First-principles data

Within MACE-MPA-0+D3(BJ) (machine-learned potential), tetragonal BiOBr in P4/nmm (+0.8% biaxial strain parallel to (001)) is found to have a volume of 20.7 Å³ per atom. In the lab, unstrained BiOBr (P4/nmm) shows a volume of 20.64 Å³/atom (diffraction).

TaWO4 in Cmmm was studied in DFT-PBEsol, where its volume equals 11.4 Å³ per atom.

Within DFT-PBEsol, LaMn₄Al₈ in I4/mmm is found to have a volume of 15.5 Å³ per atom.

Within rigid-ion Morse (force field), BaSr₂Ge₃O₉ in P4/mmm (+4.5% biaxial strain parallel to (110)) is found to have a volume of 12.3 Å³ per atom.

Ge₂SSe in R3̄m was studied in SevenNet-l3i5 (machine-learned potential), where its volume equals 21.6 Å³ per atom.

Within DFT-PBEsol, Sc₄Y₃N₇ in C2/m is found to have a volume of 12.5 Å³ per atom.

Within DFT-PBE, Al2PAs in P3m1 (at 0.5 GPa) is found to have a volume of 22.0 Å³ per atom.

CaTl2Si2 in P4mm was studied in revPBE+D3(BJ), where its volume equals 28.6 Å³ per atom.

Within DFT-PBEsol, Ti₄Nb₄C₅ in Cm is found to have a volume of 12.5 Å³ per atom.

Within DFT-PBEsol, HfZrSe4 in I-4m2 (at 1.5 GPa) is found to have a volume of 24.3 Å³ per atom.

HfTi₄Al₂N₇ in R3m was studied in MACE-MPA-0 (machine-learned potential), where its volume equals 9.7 Å³ per atom.

Ag₆GaSb in Pmm2 was studied in DFT-r2SCAN, where its volume equals 18.2 Å³ per atom.

Within WC, YHg in Pm-3m is found to have a volume of 24.8 Å³ per atom. Experiment gives it a volume of 24.92 Å³/atom (diffraction).

pyrite-type PtSb₂ in Pa3̄ was studied in DFT-r2SCAN, where its volume equals 22.9 Å³ per atom. When PtSb2 (Pa-3) is measured, the volume is 22.28 Å³/atom (diffraction).

Within rVV10, AlCu in R3̄m (uniaxial strain ∥ [0001]: +1.2%) is found to have a volume of 13.9 Å³ per atom. In the lab, unstrained AlCu (C2/m) shows a volume of 14.03 Å³/atom (diffraction).

CuAu-ordered GaAlN2 in P-4m2 was studied in DFT-PBE, where its volume equals 11.2 Å³ per atom.

In2Al4NSb5 in P3m1 (at 6 GPa) was studied in DFT (LDA), where its volume equals 24.7 Å³ per atom.

Within MS2, Ga₃Al₂InN₃P₃ in P31m (-1.5% biaxial strain parallel to (112̄0)) is found to have a volume of 15.8 Å³ per atom.

BiSbTe₃ in P2₁/m was studied in r²SCAN+D3(BJ), where its volume equals 33.9 Å³ per atom.

Within PET-OMAD-S (machine-learned potential), C₃Si₂ in R3m (+1.5% biaxial strain parallel to (0001)) is found to have a volume of 9.9 Å³ per atom.

Within DFT-PBE, WMoN₂ in Pmm2 (-1% biaxial strain parallel to (010)) is found to have a volume of 10.1 Å³ per atom.

Within PET-MAD-S 1.6+D3(BJ) (machine-learned potential), ZrTiO₄ in C2/m (-0.5% biaxial strain parallel to (001)) is found to have a volume of 12.7 Å³ per atom.

CsBiZr₂O₆ in P4/mmm was studied in DFT-PBE, where its volume equals 14.8 Å³ per atom.

HgZn7SeTe7 in Pm (+2% uniaxial strain along [001]) was studied in Stillinger-Weber (force field), where its volume equals 28.4 Å³ per atom.

Within PET-OMAD-S (machine-learned potential), Pb4SSeTe2 in Pmm2 is found to have a volume of 30.3 Å³ per atom.

Mg₃S₂Se in P3m1 was studied in DFT-PBEsol, where its volume equals 23.7 Å³ per atom.

PdAuBi₈ in C222 (-3% biaxial strain parallel to (100)) was studied in PET-OMat-S (machine-learned potential), where its volume equals 28.7 Å³ per atom.

PtSi₄ in P4/nbm (uniaxial strain ∥ [100]: -1.5%) was studied in MACE-MPA-0 (machine-learned potential), where its volume equals 15.2 Å³ per atom.

Ga₂TeSe in P6₃mc (+3% biaxial strain parallel to (0001)) was studied in r²SCAN+rVV10, where its volume equals 28.6 Å³ per atom.

Within PET-OMAD-S (machine-learned potential), KAg2SbTe4 in I-42m (remark: doubtful: it relaxed to a cell whose proportions differ from the given one's by over 8%) is found to have a volume of 33.8 Å³ per atom.

Within DFT (LDA), wurtzite GaSb is found to have a volume of 28.1 Å³ per atom.

Within GFN1-xTB (tight binding), Ga4Al2P5As in Pmm2 (-1.5% uniaxial strain along [010]) is found to have a volume of 22.1 Å³ per atom.